Calculated properties

the ordered GaAs0.4Sb0.6(100) surface [Imm2] (4.2 Å slab) was studied in DFT-PBEsol, where its ionization potential equals 4.99 eV.
Within HSE06@PBE, a 2D sheet of ordered GeS0.5Se0.5 [P21/m] (4L) is found to have an ionization potential of 5.17 eV. In the lab, GeS0.5Se0.5 (alloy, Pnma) shows an ionisation energy of 5.6 eV (XPS).
Within DFT-PBEsol, the LuNiP(110) surface [F-43m] (4.1 Å slab) is found to have an ionization potential of 3.34 eV.
Within DFT (LDA), a 2D sheet of BiGeSbTe4 [P21/m] (2L) is found to have an ionization potential of 4.86 eV.
A 2D sheet of Br3ClFeMg was studied in LAK, where its ionization potential equals 5.60 eV.
the Cd3SSeTe(010) surface [Imm2] (8.9 Å slab) was studied in revTPSS, where its ionization potential equals 5.46 eV.
Within DFT-r2SCAN, a 2D sheet of AlGaIn4Se3Te3 (remark: doubtful) is found to have an ionization potential of 5.71 eV.
Within DFT-PBE, the monoclinic hafnium(IV) oxide(001) surface [P21/c] (5.2 Å slab) is found to have an ionization potential of 7.15 eV.
the orthorhombic magnesium silicon nitride(010) surface [Pna21] (6.5 Å slab) was studied in DFT-r2SCAN, where its ionization potential equals 5.58 eV.
Within optB88-vdW, the (010) surface of Sr3P4 [Fdd2] (4.3 Å film) is found to have an ionization potential of 3.43 eV.
A film, in (11-20) orientation, of cadmium monosulfide (~8 Å thick, outermost S replaced by Se) was studied in DFT-PBE, where its ionization potential equals 5.97 eV.
A 2D sheet of ordered SnS0.5Se1.5 [Pm] (1-layer-thick film) was studied in PBEsol+D3(BJ) (remark: doubtful), where its ionization potential equals 6.14 eV.
the ordered ZnS0.5Se0.5(11-20) surface [R3m] (5.8 Å slab) was studied in DFT (LDA), where its ionization potential equals 5.87 eV.
The (11-20) surface of CuPt-ordered InGaAs2 [R3m] (10.6 Å film) was studied in DFT-PBE, where its ionization potential equals 4.89 eV.
A 2D sheet of CdPbTe2 [R3m] (1-layer-thick film) was studied in DFT-r2SCAN (remark: doubtful), where its ionization potential equals 5.55 eV.
the wurtzite aluminium nitride(10-10) surface (13.5 Å slab) was studied in DFT-PBEsol, where its ionization potential equals 5.73 eV. When AlN (P63mc) is measured, the ionisation energy is 9.5 eV (air-exposed epitaxial film, unchanged after sputter and anneal, synchrotron ARUPS).
A 2D sheet of Bi2GaS6Sb was studied in HSEsol (remark: doubtful), where its ionization potential equals 6.33 eV.
the AlInO3(11-20) surface [R3m] (8.1 Å slab) was studied in DFT-r2SCAN, where its ionization potential equals 6.69 eV.
A 2D sheet of rhombohedral bismuth(III) iodide [R-3] (3L) was studied in HSE06@PBE, where its ionization potential equals 6.79 eV. In the lab, BiI3 (R-3) shows an ionisation energy of 6.3 eV (film, ultraviolet photoelectron spectroscopy).
A (110) film of ZnSnSb2 (about 9 Å thick) was studied in DFT-PBE, where its ionization potential equals 4.27 eV.
A film, in (001) orientation, of strontium monosulfide (≈12-Å-thick layer) was studied in DFT-PBEsol, where its ionization potential equals 4.16 eV.
the ordered AlP0.5As0.5(11-20) surface [R3m] (17.7 Å slab) was studied in revTPSS, where its ionization potential equals 5.54 eV.
The (110) surface of Cd2V2O7 [C2/m] (16.6 Å film) was studied in TPSS, where its ionization potential equals 7.15 eV.
Within WC, the ordered Si0.5Ge0.5(010) surface [Ama2] (11.1 Å slab, dangling bonds saturated with H) is found to have an ionization potential of 4.67 eV.
the ordered Mg0.5Zn0.5Se(11-20) surface [P3m1] (10.4 Å slab) was studied in r2SCAN+D4, where its ionization potential equals 6.22 eV.
Within DFT (LDA), a 2D sheet of 2H-tungsten(IV) telluride [P63/mmc] (3L) is found to have an ionization potential of 4.89 eV.
A film, in (100) orientation, of zirconium(IV) oxide (≈10-Å-thick layer) was studied in DFT-PBE, where its ionization potential equals 7.29 eV.
Within DFT-HSE06, the ordered Hg0.5Zn0.5Se(11-20) surface [P3m1] (6.2 Å slab) is found to have an ionization potential of 6.27 eV.
Within PBE+D3(BJ), a 2D sheet of CdMoO6Te [P-421m] (1-layer-thick film) is found to have an ionization potential of 8.06 eV.
Within DFT (LDA), a sheet of WSSe [R3m] (1 layer) (remark: doubtful) is found to have an ionization potential of 5.25 eV.
the Al2As3Ga3P2(100) surface [Imm2] (4.0 Å slab) was studied in DFT-PBE, where its ionization potential equals 5.53 eV.
Within DFT (LDA), a 2D sheet of ordered W0.5Mo0.5S2 [Cm] (2L) (remark: doubtful) is found to have an ionization potential of 5.58 eV.